- hexagonal Zr₃GaC₂ (P6₃/mmc, hexagonal): DFT (r2SCAN) ΔEf -0.92 eV per atom
- rhombohedral BaZr(BO₃)₂ (barium zirconium borate) (R3̄c, rhombohedral): r²SCAN+rVV10 ΔEf -3.22 eV per atom
- triclinic GaTiOF₅ (P1, triclinic): DFT (r2SCAN) percentage of the positive CTE contribution offset by negative-Grüneisen modes at room temperature (r2SCAN) 1 %, mean linear thermal expansion coefficient at room temperature within the full quasi-harmonic approximation (r2SCAN) 24.2 ×10⁻⁶ K⁻¹, relaxation strength for thermoelastic damping (TED) at room temperature from r2SCAN 11.79 parts per thousand
- tetragonal Ba₃SiO₅ (tribarium silicate) (I4/mcm, tetragonal): r²SCAN+rVV10 V/N 16.4 A^3/atom [lab value: volume 16.62 Å³/atom (diffraction)]
- monoclinic Y₂GeO₅ (yttrium oxyorthogermanate) (C2/c, monoclinic): r²SCAN+rVV10 V/N 13.9 A^3/atom [lab value: volume 14.09 Å³/atom (300 K, diffraction)]
- Ti4ZnN2 (Cmcm): r²SCAN, with independent particles thin-film extinction coefficient (k) at λ = 193 nm 1.82, 193 nm refractive index (RI) of the film 1.81
- trigonal MnTa₃Se₈ (P3̄m1, trigonal): r²SCAN+rVV10 (remark: the magnetic order is undecided) highest magnetic moment on any atom 3.92 Bohr magnetons, μ_0M_s 0.00 T, magnitude of the spin polarization at the Fermi level 0.00 %, energy gain of the FM state over the most stable alternative spin configuration -1 meV per magnetic atom
- Ba3Sn2 (P4/mbm), temperature: 300: Boltzmann equation in r²SCAN r2SCAN Boltzmann-equation mean phonon linewidth relative to frequency at room temperature 2.11 %, coherence fraction κC/(κP + κC) at room temperature from r2SCAN BTE calculations 8.12 %
- hexagonal Laves phase ScFe₂(101̄0) surface (P6₃/mmc, hexagonal): DFT (r2SCAN) γ_surf 1.78 J m⁻²
- Bi2MgMnO6 (P21/c): Meep, on r²SCAN with the gap of HSE06 extinction ratio of the wire-grid polariser at a wavelength of 365 nm 9.9 dB, wire-grid transmission for the passed polarisation at 365 nm 81 %
- ZnInAlTe4 (I-4): DFT (r2SCAN) total magnetic moment per atom 0.00 μ_B/atom
- SrSb3 (C2/m): DFT (r2SCAN) modulus of rigidity (G) 17 GPa, Young's modulus E 43 GPa
- hexagonal YbZnIn (P6₃/mmc, hexagonal): DFT (r2SCAN) bulk modulus B0 54 GPa
- rhombohedral Mg₃MoO₆ (R3̄, rhombohedral), temperature: 300: Boltzmann equation in r²SCAN directionally averaged lattice thermal conductivity κL at room temperature from the r2SCAN phonon BTE 3.27 W m-1 K-1, minimum over directions of the r2SCAN lattice thermal conductivity (LTC) at room temperature 3.06 W m-1 K-1, maximum-to-minimum directional phonon thermal conductivity ratio at room temperature from the r²SCAN functional 1.1, mean phonon Γ/ω (r2SCAN, 300 K) 4.7 %, coherence fraction κC/(κP + κC) at room temperature from r2SCAN BTE calculations 27.54 %
- monoclinic Ba₂CeAg₂S₅ (C2/m, monoclinic): r²SCAN+rVV10 bulk modulus B0 52 GPa
- tetragonal Sc₄Mg₅ (I4/mmm, tetragonal): DFT (r2SCAN) ΔEf -0.03 eV per atom